Computed values

[HSE06] WIr2Al in P4/mmm, (110) surface, 4.0 Å film: near-Fermi-level density of states (DOS, window half-width ≈ 0.2 eV) = 0.611 states/eV per atom
[mBEEF] TiBaO₃ in C222₁, No. 20 (remark: doubtful: it includes the strain energy of another functional's geometry): ΔEf = -3.40 eV/atom [experimental value: TiBaO3 (P4mm): formation enthalpy = -1659.8 kJ/mol (298 K)]
[HSE06] Ni2Sn3 in R-3c: near-Fermi-level density of states (DOS, window half-width ≈ 0.2 eV) = 0.353 states/eV per atom
[r²SCAN+SOC] (100)-oriented Sn₂AuPdLa surface in P4/nmm, No. 129, 9.2 Å thick: near-Fermi-level density of states (DOS, window half-width ≈ 0.2 eV) = 0.565 states/eV per atom
[r²SCAN+rVV10] PdTeO3 in P21/m, sheet, 1 layer: harmonic mean of the directional hole effective masses = 1.692 m_0
[r2SCAN] B2 RuV in Pm3̄m, No. 221, W-on-vanadium substitution, 1/16 substitution: near-Fermi-level density of states (DOS, window half-width ≈ 0.4 eV) = 1.293 states/eV per atom
[vdW-DF3-opt2] SrCa2Te3 in Immm: harmonic mean of the directional hole effective masses = 0.327 m_0, shear modulus (VRH average) = 25.01 GPa, E_Hill = 61.84 GPa, polycrystalline Poisson's ratio ν (Hill average) = 0.236, vL (polycrystal) = 3.966 km s⁻¹
[HSE06] SnGe₁₀Si in Cm, No. 8, neutral native Si interstitial, 36-atom supercell: calculated electronic gap between occupied and empty levels = 0.000 eV
[r2SCAN] (112̄0)-oriented InBP₂ surface in P3m1, No. 156, 5.4 Å thick: average nearest-neighbor distance ⟨dNN⟩ = 2.153 Å, slab thickness d between the centres of the outermost atoms = 4.798 Å, separation of the closest pair of atoms = 1.926 Å
[PBEsol] (112̄0)-oriented AlPt₆Ba₂P surface in R3̄m, No. 166, 6.5 Å thick: surface energy γ = 1.14 J m-2
[PET-MAD-S 1.6 (machine-learned potential)] Ga₃AlInP₃As₂ in Cm, No. 8: vL (polycrystal) = 5.326 km s⁻¹, vt (polycrystal) = 3.054 km s⁻¹, ΘD (elastic) = 358.8 K
[r2SCAN] (100)-oriented PtCo₂ surface in Pnma, No. 62, 10.3 Å thick: surface energy γ = 2.25 J m-2
[HSE06] Pb₂SSe in I4₁/amd, No. 141: calculated bandgap = 0.80 eV [experimental value: PbS0.5Se0.5 (alloy, Fm-3m): band gap = 0.33 eV (300 K)]
[r2SCAN] (112̄0)-oriented TiPo surface in P6₃/mmc, No. 194, 7.4 Å thick: average nearest-neighbor distance ⟨dNN⟩ = 2.746 Å, slab thickness d between the centres of the outermost atoms = 6.264 Å, separation of the closest pair of atoms = 2.673 Å
[r2SCAN] Co₂ZrP₂, slab cut parallel to the (100) plane, ~7 Å thick, indexed on the ordered crystal's axes, outermost Co replaced by Ni: work function = 4.49 eV
[HSE12s] α-Pd₃Nb, Li-on-Pd substitution (site 1 of 2), x_Li = 3.7%: near-Fermi-level density of states (DOS, window half-width ≈ 0.4 eV) = 0.383 states/eV per atom
[PBEsol] Zn₅Cu₆Ge in P2/m, No. 10: volume per atom = 12.5 A^3/atom
[r2SCAN] ZnGdCsTe₃ in Cmcm, No. 63, neutral missing Te atom (6-fold site), 36-atom supercell: total spin moment per cell = 42 μB, maximum spin magnetic moment on a single atom = 7.052 μB
[PBEsol] Zn₂CdMgO₄ in Cmmm, No. 65, neutral Mg on the Cd site, 32-atom simulation cell, with respect to the elemental phases: defect formation enthalpy ΔHf = -3.62 eV
[PBEsol] La₈As₃PSe₄ in R3̄m, No. 166, Y-on-La substitution (next to 2 As, 1 P and 3 Se), 1/16 substitution: near-Fermi-level density of states (DOS, window half-width ≈ 0.4 eV) = 0.423 states/eV per atom
[HSE12s] (110)-oriented BiAuMgTe₃ surface in P2₁/m, No. 11, 7.8 Å thick: ionization energy = 5.35 eV
[PBEsol] GaZnBa in Pnma, No. 62: ΘD (elastic) = 202.2 K
[HSE12s] Ni₅Si, slab cut parallel to the (010) plane, thickness ≈ 11 Å, Pt substituted for the outermost Ni: magnetic moment = 0.53 μ_B/atom
[AM05] In₃AuCa₃Ge₂ in P31m, No. 157, neutral missing Ge atom, 27-atom simulation cell, with respect to the elemental phases (remark: doubtful: it includes the strain energy of another functional's geometry): defect formation enthalpy ΔHf = 1.26 eV
[r2SCAN] MgBaAsF, slab cut parallel to the (100) plane, ~11 Å thick, indexed on the ordered crystal's axes, outermost As replaced by Bi: electron affinity = 2.61 eV
[MACE-MPA-0 (machine-learned potential)] (110)-oriented CuPt₄Co₃ surface in P4/mmm, No. 123, 5.7 Å thick: surface energy γ = 1.95 J m-2
[SevenNet-l3i5 (machine-learned potential)] Al₂RhRu in Fm3̄m, No. 225, neutral missing Ru atom, 32-atom simulation cell, with respect to the elemental phases: defect formation enthalpy ΔHf = 1.36 eV
[optB88-vdW] MnI4 in P-1, neutral Mn interstitial, 30-atom cell: total spin moment per cell = 25 μB, maximum spin magnetic moment on a single atom = 4.060 μB
[HSE06] W2Mo2S5Te3 in P3m1: calculated largest gap near EF = 0.263 eV, calculated electronic gap between occupied and empty levels = 0.263 eV
[EAM (force field)] NiAl2 in C2/m, (100) surface, 6.4 Å film: surface energy γ = 1.29 J m-2
[r2SCAN] (101̄0)-oriented MnBaP₂Se₈ surface in P3̄, No. 147, 15.8 Å thick: electron affinity = 5.75 eV
[PET-OMat-S (machine-learned potential)] NbHf₂Te₂ in I4/mmm, No. 139, neutral Hf on the Te site, 25-atom simulation cell, with respect to the elemental phases (remark: doubtful: it includes the strain energy of another functional's geometry): defect formation enthalpy ΔHf = 2.94 eV